{"formula": "dihafnium nitride", "sg": "P42/mnm, #136", "xc": "r2SCAN meta-GGA", "calculated density [g/cm^3]": 13.37, "average distance from each atom to its closest neighbor [Å]": 2.226, "unit-cell edge length a [Å]": 5.327, "unit-cell edge length c [Å]": 3.248, "Hf-site bond length averaged over the 3 nearest neighbours [Å]": 2.234}
{"formula": "C17H22B10", "sg": "P-1, #2", "case": "under an applied pressure of 6 GPa", "xc": "HSE06+D3(BJ)", "theoretical band gap Eg [eV]": 2.2}
{"formula": "MgTaCo2", "sg": "Fm-3m, #225", "case": "lattice parameters set to MgTaIr2 values", "xc": "PBEsol+DMFT", "maximum dynamically screened moment of a d shell in the paramagnetic state [μ_B]": 0.518, "largest instantaneous d-electron local moment [μ_B]": 1.500, "quasiparticle mass renormalisation": 2.023}
{"formula": "Pb2SrCaTe4", "sg": "P2/m, #10", "xc": "HSE06 hybrid DFT", "volume per atom [Å³ per atom]": 35}
{"formula": "BeCu2SiS4", "sg": "Ama2, #40", "xc": "DFT-LDA", "hole effective mass (harmonic mean over directions) [mₑ]": 0.564, "ΔE vs. I-42m order [meV per atom]": -0.903}
{"formula": "InScN2", "sg": "P-3m1", "xc": "rev-vdW-DF2", "c13 [GPa]": 97.19, "c33 [GPa]": 222.6, "c44 [GPa]": 95.22, "νH": 0.324, "polycrystalline longitudinal sound velocity [km/s]": 6.426, "polycrystalline transverse sound velocity [km/s]": 3.278}
{"formula": "Pb2FeNbO6", "sg": "Fm-3m, #225", "case": "uniaxial strain ∥ [110]: +1.6%", "xc": "DFT (PBEsol)", "remark": "not the ground state", "volume per atom [Å³ per atom]": 13}
{"formula": "TaNbCo2Si4", "sg": "P-4m2, #115", "xc": "HSE06 hybrid DFT", "remark": "doubtful: it includes the strain energy of another functional's geometry", "E_f [eV per atom]": -0.1}
{"formula": "NpO2F2", "sg": "R-3m", "case": "+3% uniaxial strain along [11-20], other dimensions held", "xc": "HISS", "max. atomic spin moment ms [μ_B]": 0.822}
{"formula": "RbAs4N3O6", "sg": "P6/mmm, #191", "case": "lattice parameters set to KAs4N3O6 values", "xc": "HSE06+D3(BJ)", "theoretical Eg (direct) [eV]": 4.489, "median optical transition energy [eV]": 8.729}
{"formula": "delta-Pd2Al3", "sg": "P-3m1", "case": "+2% uniaxial strain along [1-100], other dimensions held", "xc": "TM", "DOS near EF (about ±0.2 eV) [states/eV per atom]": 0.245}
{"formula": "hafnium(IV) oxide", "sg": "Pnma, #62", "xc": "revTPSS", "volume per atom [Å³ per atom]": 21, "experiment": "HfO2 (P21/c): volume 11.53 Å³/atom (diffraction)"}
{"formula": "CaCrRh2", "sg": "P4/mmm, #123", "case": "under an applied pressure of 6 GPa", "xc": "r2SCAN meta-GGA", "DOS near EF (about ±0.2 eV) [states/eV per atom]": 0.633, "mean carrier speed at the Fermi energy [10⁵ m/s]": 4.207, "spin polarization P close to the Fermi level [%]": 29.91, "max. atomic spin moment ms [μ_B]": 2.599, "μ_orb of the most magnetic element [μ_B]": 0.012}
{"formula": "Fe4CoNi2", "sg": "Fmm2, #42", "case": "(001) in-plane biaxial strain of +2%", "xc": "r2SCAN meta-GGA", "net magnetization [μ_B/atom]": 2.0}
{"formula": "Co2NiPt2", "sg": "R3m", "xc": "DFT (PBEsol)", "remark": "without LO-TO splitting", "highest phonon wavenumber at q = 0 (without LO–TO splitting) [1/cm]": 228}
{"formula": "Sr2Rh4NiP3", "sg": "P-4m2", "xc": "MACE-MPA-0 (machine-learned potential)", "Hill shear modulus [GPa]": 40.08, "polycrystalline Young's modulus (Hill) [GPa]": 109.0, "c11 [GPa]": 167.5, "c12 [GPa]": 92.10, "c13 [GPa]": 111.8, "c33 [GPa]": 221.6}
{"formula": "NpRh2Ge2", "sg": "I4/mmm, #139", "case": "(110) in-plane biaxial strain of +1.5%", "xc": "DFT (PBEsol)", "net magnetization [μ_B/atom]": 0.8}
{"formula": "Hf3ZrPd4Ge4", "sg": "Cm, #8", "case": "uniaxial strain ∥ [100]: +1%", "xc": "HSE06 hybrid DFT", "theoretical band gap Eg [eV]": 0.0}
{"formula": "CBr3F3Si", "sg": "C2/m, #12", "case": "lattice parameters set to CCl3F3Si values", "xc": "HSE06+D3", "theoretical band gap Eg [eV]": 5.8}
{"formula": "beta-BaCu2S2", "case": "uniaxial strain ∥ [110]: +0.75%", "xc": "vdW-DF-cx", "remark": "without LO-TO splitting", "highest phonon wavenumber at q = 0 (without LO–TO splitting) [1/cm]": 296}
{"formula": "Ba2BiBr", "sg": "R-3m, #166", "xc": "r²SCAN+rVV10", "volume per atom [Å³ per atom]": 42}
{"formula": "Ta2MoO8", "sg": "Cmm2, #35", "case": "+4.5% shear, axes [010] and [001]", "xc": "r2SCAN meta-GGA", "shortest bond length from O to its first coordination sphere [Å]": 1.715, "longest O–X distance (X = first-shell neighbor) [Å]": 2.219}
{"formula": "TiNiGe", "sg": "P-6m2, #187", "case": "lattice parameters set to TiIrGe values", "xc": "DFT (PBEsol)", "bulk modulus B0 [GPa]": 108}
{"formula": "La2Cu2ZnCd", "sg": "P-3m1, #164", "xc": "DFT (PBEsol)", "frequency of the lowest Γ-point optical mode (negative values denote imaginary frequencies) [1/cm]": 42.19}